Calculated properties

SnGe<sub>3</sub> (11-20) surface (P3m1), 6.2 Å film, hydrogen-capped
functional: GGA-PBEsol
VBM depth below vacuum: 4.94 eV

Ge2Sb2Te5 (Cm), (010) surface, 6.0 Å film
functional: revPBE
VBM depth below vacuum: 4.10 eV

wurtzite SiGe (11-20) surface, 3.9 Å film, hydrogen-capped
functional: HSE06@PBE
VBM depth below vacuum: 5.92 eV

Ge<sub>5</sub>Si<sub>2</sub>C (11-20) surface (P3m1), 7.5 Å film
functional: DFT-LDA
VBM depth below vacuum: 4.88 eV

GeSi<sub>2</sub>N<sub>4</sub> (010) surface (P2<sub>1</sub>/m), 4.5 Å film
functional: PBE0@PBE
VBM depth below vacuum: 7.16 eV

AlInAsSb (11-20) surface (R3m), 4.4 Å film
functional: GGA-PBE
VBM depth below vacuum: 5.19 eV

BaHgO2 (R-3m), (11-20) surface, 6.3 Å film
functional: PBE0@PBE
VBM depth below vacuum: 5.58 eV

ZrHfSe<sub>4</sub> (C2/m), sheet, 2 layers
functional: optB88-vdW
VBM depth below vacuum: 5.70 eV

Zn<sub>2</sub>MgO<sub>3</sub> (010) surface (Imm2), 9.7 Å film
functional: GGA-PBE
VBM depth below vacuum: 6.16 eV

Ca<sub>2</sub>NH (11-20) surface (P-3m1), 3.5 Å film
functional: PBEsol+D3
VBM depth below vacuum: 1.54 eV

sphalerite-type CdTe (110) surface, 14.0 Å film
functional: PBE0@PBE
VBM depth below vacuum: 6.11 eV
experimental value: ionisation energy 5.78 eV ((110) face)

Ge<sub>2</sub>N<sub>2</sub>O, (110) film, about 9 Å thick, with P for the outermost N
functional: r2SCAN meta-GGA
VBM depth below vacuum: 5.74 eV

In3Al2P5 (I-4m2), (100) surface, 4.0 Å film
functional: r2SCAN meta-GGA
VBM depth below vacuum: 5.63 eV

B1 PbS (001) surface, 12.1 Å film
functional: HSE06@PBE
VBM depth below vacuum: 4.88 eV
experimental value: PbS (Fm-3m): ionisation energy 5 eV (photoemission threshold)

YNaF<sub>4</sub>, (11-20) film, about 8 Å thick ({110} on the underlying cubic axes), with Sb for the outermost Y
functional: DFT-LDA
VBM depth below vacuum: 6.80 eV

CdCaS<sub>2</sub>O<sub>8</sub> (010) surface (Amm2), 6.9 Å film
functional: HSE06@PBE
VBM depth below vacuum: 8.92 eV

chalcopyrite GaAgTe<sub>2</sub> (110) surface, 11.1 Å film
functional: GGA-PBEsol
VBM depth below vacuum: 5.20 eV

Bi<sub>2</sub>SeTe<sub>2</sub> (R3m), sheet, 1 layer
functional: DFT-LDA
remark: doubtful
VBM depth below vacuum: 6.09 eV

wurtzite InSb (P63mc), (11-20) surface, 6.8 Å film
functional: GGA-PBE
VBM depth below vacuum: 4.84 eV
experimental value: InSb (F-43m): ionisation energy 4.8 eV (sum of gap and electron affinity)

CdZnS2 (R3m), (11-20) surface, 5.9 Å film
functional: GGA-PBEsol
VBM depth below vacuum: 5.93 eV

cubic AlP (110) surface, 5.8 Å film
functional: PBE+D3(BJ)
VBM depth below vacuum: 5.58 eV

β-InSe (P63/mmc), sheet, 1 layer
functional: DFT-LDA
VBM depth below vacuum: 6.23 eV

BAs (Fmm2), sheet, 2 layers
functional: rVV10
remark: doubtful: the cell's symmetry or starting geometry may have kept it from a lower structure
VBM depth below vacuum: 4.83 eV

anticotunnite Na<sub>2</sub>S (001) surface, 4.2 Å film
functional: HSE06@PBE
VBM depth below vacuum: 3.76 eV

InAlSb2 (P3m1), (11-20) surface, 11.2 Å film
functional: RPBE
VBM depth below vacuum: 4.68 eV

TiPtSi (F-43m), (110) surface, 10.4 Å film
functional: GGA-PBE
VBM depth below vacuum: 4.20 eV

HPbOBr (Pnma), (100) surface, 7.3 Å film
functional: LAK
VBM depth below vacuum: 6.82 eV

phenacite-type Ge<sub>3</sub>N<sub>4</sub> (0001) surface, 6.2 Å film
functional: GGA-PBE
VBM depth below vacuum: 6.32 eV

wurtzite MgO (P63mc), (10-10) surface, 11.4 Å film
functional: GGA-PBE
VBM depth below vacuum: 5.20 eV
experimental value: MgO (Fm-3m): ionisation energy 6.7 eV (MIES)

GeH, sheet
functional: HSE06 hybrid DFT
VBM depth below vacuum: 5.30 eV

GeSiO4 (P2/c), (001) surface, 9.3 Å film
functional: r2SCAN meta-GGA
VBM depth below vacuum: 7.75 eV

orthorhombic MgSiN<sub>2</sub> (010) surface (Pna2<sub>1</sub>), 12.9 Å film
functional: DFT-LDA
VBM depth below vacuum: 5.89 eV